Simulation summary

MS-PBEl predicts that Ni3Tl2Se2 (space group No. 166) has a calculated band gap of 0.00 eV.

Experiment gives TiO2 (P42/mnm) at ambient pressure a volume of 10.38 Å³/atom (diffraction). LAK gives TiO2 (space group P63/mmc) (at 8 GPa) a volume of 23.0 Å³ per atom.

WC gives Rb6O2ClBr (space group No. 65) a calculated smallest direct gap of 0.623 eV.

HSE06+D3 gives In3Ga5Se5S3 (space group P3m1) (at 0.5 GPa) a change in volume of -2.027 %.

mTASK gives ordered Mg0.8Zn0.2Te (space group No. 160) a hole mass (harmonic mean over directions) of 0.491 m_e.

r²SCAN gives CoNi2Cu3Al6 (space group No. 6) a magnetic moment of 0.06 μB per atom.

Experiment gives C14H10N4O4 (P-1) a volume of 10.53 Å³/atom (298 K, diffraction). rVV10 predicts that C14H10N4O4 (space group No. 2) has a volume of 10.2 Å³ per atom.

Measurements on InP (Fm-3m) find a bulk modulus of 130 GPa (6-coordinate, high-pressure phase). MACE-MPA-0 (machine-learned potential) predicts that rock-salt InP (space group Fm-3m) has a bulk modulus of 81 GPa.

HSE06 predicts that LaFe3O4 (space group No. 223) (on the lattice of LaAg3O4) has a density of states within about 0.4 eV of the Fermi level of 0.313 states/eV per atom, a spin polarisation near the Fermi level of -69.14 % and a largest spin moment on one atom of 3.581 μB.

DD-RSH-CAM predicts that C10H4Br2N4S4 (space group No. 14) (at 3 GPa) has a calculated band gap of 2.55 eV.

LDA gives La2Ni2Au3 (space group No. 12) a density of states within about 0.2 eV of the Fermi level of 0.515 states/eV per atom.

AM05 predicts that Os4Al (space group No. 87) has a density of states within about 0.2 eV of the Fermi level of 0.917 states/eV per atom.

GGA-PBEsol predicts that W2CoPd4Cu (space group P4/mmm) has a magnetic moment of 0.32 μB per atom.

PET-MAD-S 1.6 (machine-learned potential) gives V6Ga2C (space group No. 139) a bulk modulus of 178 GPa.

HSE06 gives Tl2LiAgBr2Cl2 (space group No. 25) a calculated band gap of 2.78 eV.

LDA gives Sc5Co4Pb (space group No. 123) a volume of 15.8 Å³ per atom.